First-principles data

GFN1-xTB (tight binding) predicts that zinc-blende SiGe [F-43m] (+2% uniaxial strain along [111], other dimensions held) has a hole mass (harmonic mean over directions) of 0.208 m_e, an energy relative to the unstrained cell of 3.800 meV/atom and a uniaxial stress, positive in tension of 2.622 GPa.
LDA gives sodium nitrite [#44] (uniaxial strain ε = +1.6% along [010]) (remark: without LO-TO splitting) a top optical phonon of 1364 cm⁻¹. When unstrained NaNO2 (Imm2) is measured, the highest zone-centre phonon is 1327 cm⁻¹ (powder, Raman).
r2SCAN predicts that InAu3O2 [#51] (remark: doubtful: the average over energy may be far from the value at the Fermi level itself, and can even change the other way) has a density of states within about 0.4 eV of the Fermi level of 0.157 states/eV per atom.
PBE gives Si6C [#160] ([11-20] axis strained by -2.25%, remaining dimensions unchanged) a density of states within about 0.4 eV of the Fermi level of 0.105 states/eV per atom.
PBE gives Co2NiB [#62] an energy of formation of -0.19 eV per atom.
HSE06@PBE gives beta-Si3N4 [P63/m] (+2% biaxial strain in the (10-10) plane, other dimensions held) a calculated smallest direct gap of 5.760 eV. Experimentally, unstrained Si3N4 (γ, spinel, Fd-3m) has a band gap of 5.05 eV (direct).
PET-OMat-S (machine-learned potential) gives a sheet of Bi2SbAsSe3Te3 (+2% biaxial strain in its plane) an energy relative to the unstrained cell of 4.973 meV/atom and a mean in-plane stress, positive in tension of 1.239 N/m.
PBEsol gives an atomically thin sheet of GaSbTe3 a mean distance to the nearest neighbour of 2.874 Å, a height between the outermost atoms of 6.986 Å, a lattice constant a of 4.094 Å and a mean distance from the Ga site to its 6 nearest neighbours of 2.866 Å.
MACE-MPA-0 (machine-learned potential) predicts that Ba2Sc4ZrTiO12 [#6] (remark: without LO-TO splitting) has a top optical phonon of 657 cm⁻¹.
PBE predicts that ZnMn2Se4 [#227] (biaxially strained by +1.2% in the (001) plane) has a calculated band gap of 0.00 eV.
PBE predicts that an atomically thin sheet of ZrSSe has an energy of formation of -1.29 eV per atom.
PBEsol predicts that SnSiO4 [Cmmm] (+0.5% biaxial strain in the (010) plane) has a mean electron mass of 0.26 electron masses.
r2SCAN+D3(BJ) gives MgInAlO4 [#160] (at a pressure of 6 GPa) a calculated band gap of 3.60 eV.
PBEsol gives triiron aluminide [#225] a density of states within about 0.2 eV of the Fermi level of 0.889 states/eV per atom, a mean Fermi velocity of 2.511 10⁵ m/s, a spin polarisation near the Fermi level of -45.88 % and a largest spin moment on one atom of 2.395 μB. Measurements on Fe3Al (Fm-3m) find an ordered moment of 2.14 μB (D03, for Fe, the other Fe site, not Fe1).
PET-OMat-S (machine-learned potential) predicts that MgZn3O4 [#156] (biaxially strained by +1% in the (0001) plane) has a volume of 12.5 Å³ per atom.
r2SCAN gives WMoO5 [#38] a density of states within about 0.4 eV of the Fermi level of 0.320 states/eV per atom.
PBEsol gives Ca2HfPbO6 [#123] an energy of formation of -2.44 eV per atom.
PBEsol predicts that ScInSnSiO7 [#1] has a hole mass (harmonic mean over directions) of 2.815 m_e.
PBE gives In2PSb [P-4m2] (P-4m2 order with 33% unlike pairs) an energy of formation of -0.13 eV per atom.
HSE06@PBE gives HfSiO4 [C2/c] a calculated smallest direct gap of 6.070 eV.
r2SCAN gives CsLuC2O6 [#15] (uniaxial strain ε = -2% along [100]) a volume of 15.1 Å³ per atom.
PET-OMAD-S+D3(BJ) (machine-learned potential) predicts that B6AlSb7 [#8] (uniaxial strain ε = -2.4% along [100]) has an energy relative to the unstrained cell of 4.156 meV/atom and a uniaxial stress, positive in tension of -2.897 GPa.
rev-vdW-DF2 gives WMoP2I2 [P-6m2] a volume of 20.3 Å³ per atom.
rVV10 gives InB2N3 [#38] (remark: without LO-TO splitting) a top optical phonon of 1388 cm⁻¹.
PET-OMAD-S (machine-learned potential) gives TiVMoN3 [#156] an energy of formation of -1.15 eV per atom.
rev-vdW-DF2 predicts that YAl2N3 [Immm] has a volume of 10.8 Å³ per atom.
PBEsol predicts that Ga2B3P5 [#44] (remark: doubtful: the gap is so narrow that the bands may be inverted) has a hole mass (harmonic mean over directions) of 0.271 m_e.
revPBE gives HfNbO4 [#115] (at a pressure of 20 GPa) a calculated band gap of 0.00 eV.
LDA gives Sn2CS [P63/mmc] (remark: doubtful) a density of states within about 0.2 eV of the Fermi level of 0.327 states/eV per atom.
vdW-DF-cx gives BaSrHf2O6 [Amm2] an energy of formation of -3.75 eV per atom.
PBEsol predicts that chalcopyrite CuBS2 (biaxially strained by +1.2% in the (001) plane) has a volume of 13.9 Å³ per atom.
r2SCAN predicts that MnFe2 [Fmmm] has a net moment of 1.82 μB per atom.